Calculated properties

DFT-r2SCAN predicts that BaMg2As2O8 [R-3] has a hole effective mass mh* harmonically averaged over directions of 1.929 m_e.
EAM (force field) predicts that PtAg3Cu4 [Pmm2] (+0.75% biaxial strain in the (010) plane) has a volume per atom of 14.4 A^3/atom.
vdW-DF-C09 predicts that PCl2 [P-1, no. 2] (remark: without LO-TO splitting) has a highest Γ-point phonon frequency of 463 cm⁻¹.
HSE12s gives FeB [P-6m2, no. 187] a volume per atom of 7.7 A^3/atom. In the lab, FeB (Pnma) shows a volume of 8.23 Å³/atom (300 K, diffraction).
DFT-PBEsol gives KNa4I5 [Immm] a lowest q = 0 optical phonon frequency ν_opt (minus sign if imaginary) of 31.37 cm⁻¹, an average ε∞ of 3.358 and a directionally averaged long-wavelength refractive index of 1.833.
DFT-HSE06 gives Fe2Co5 [Immm, no. 71] a DOS near EF (about ±0.2 eV) of 0.295 states/eV per atom, a spin polarization near EF of -36.28 % and a maximum atom-resolved spin moment of 3.135 μB.
DFT-r2SCAN gives RuCo5Cu2 [P-6m2] a net magnetization of 1.18 μB/atom.
DFT-PBEsol gives CsRb3S2 [P-4m2, no. 115] a lowest q = 0 optical phonon frequency ν_opt (minus sign if imaginary) of 43.85 cm⁻¹.